First-principles data

We ran LDA, under hydrostatic pressure on hausmannite (trimanganese tetraoxide) and found that its bulk elastic modulus is 228 GPa. In experiments on Mn3O4 (I41/amd), the bulk modulus is 137.4 GPa. When CuRbS<sub>3</sub>Zr [No. 63] is calculated with r2SCAN meta-GGA, the cell parameter along the b axis is 14.745 Å and the lattice constant c is 9.825 Å. Experimentally, it has b = 14.621 Å (single crystal, 293 K, single-crystal X-ray diffraction, on the paper's own axes). When Cl<sub>7</sub>Nb<sub>3</sub>Se<sub>5</sub> [No. 11] is calculated with GGA-PBEsol, the lattice parameter a is 7.961 Å, the cell parameter along the b axis is 12.532 Å and the lattice constant c is 8.294 Å. When CsGdCdSe3 [Cmcm] (on the r2SCAN+rVV10 structure) is calculated with HSE06 hybrid DFT, the computed band-gap energy is 3.11 eV. When it is measured, the band gap is 2.6 eV (single crystal, (010) face).